Calculated properties

Q: What does HSE06 hybrid DFT give for the (001) surface of Sc$_{3}$Te$_{2}$Se$_{2}$ (C2/m) (13.6 Å thick layer)?
A: The theoretical electronic band gap is 0.00 eV.

Q: What does DFT (PBEsol) give for a slab model of the (11$\bar{2}$0) surface of intermetallic LaIrZn (roughly 11 Å in thickness, outermost Ir sites occupied by Pt)?
A: The theoretical electronic band gap is 0.00 eV.

Q: What does r2SCAN meta-GGA give for intermetallic LaY$_{2}$Ga$_{6}$ (R$\bar{3}$m)?
A: The theoretical electronic band gap is 0.00 eV.

Q: What does HISS give for a slab model of the (110) surface of intermetallic MgRuGa (roughly 14 Å in thickness, outermost Ga sites occupied by Sn)?
A: The theoretical electronic band gap is 0.00 eV.

Task: estimate the r2SCAN+D3(BJ)-ATM result for the (001) surface of LaVO$_{4}$ (lanthanum vanadium oxide) (I4$_{1}$/a) (8.9 Å thick layer).
Answer: theoretical electronic band gap 3.33 eV
In experiments on LaVO4 (P21/c), the optical gap is 3.4 eV (roughly, from a Tauc plot that assumes an indirect gap, at room temperature, by diffuse reflectance, on a polycrystal).

Task: estimate the DFT-LDA result for Pt2SeS (P4/mmm).
Answer: theoretical electronic band gap 0.00 eV

Q: What does DFT (PBEsol) give for the (11$\bar{2}$0) surface of intermetallic Y$_{4}$RuCu$_{2}$Zn (R$\bar{3}$m) (9.7 Å thick layer)?
A: The theoretical electronic band gap is 0.00 eV.

Q: What does HISS give for the (111) surface of Ti$_{6}$Ga$_{2}$C (titanium gallium carbide) (Fm$\bar{3}$m) (4.7 Å thick layer)?
A: The theoretical electronic band gap is 0.00 eV.

Task: estimate the r2SCAN meta-GGA result for Pd$_{6}$Cu$_{2}$Ge (palladium copper germanide) (C2/m).
Answer: theoretical electronic band gap 0.00 eV

Q: What does HSE06 hybrid DFT give for Y$_{2}$HfN$_{3}$ (yttrium hafnium nitride) (P$\bar{3}$m1)?
A: The theoretical electronic band gap is 0.00 eV.

Q: What does HSEsol give for the (001) surface of intermetallic WRh$_{3}$ (Pmmn) (4.7 Å thick layer)?
A: The theoretical electronic band gap is 0.00 eV.

Task: estimate the r2SCAN meta-GGA result for the (010) surface of IrGa2O6 (Pnnm) (10.3 Å film).
Answer: theoretical electronic band gap 0.00 eV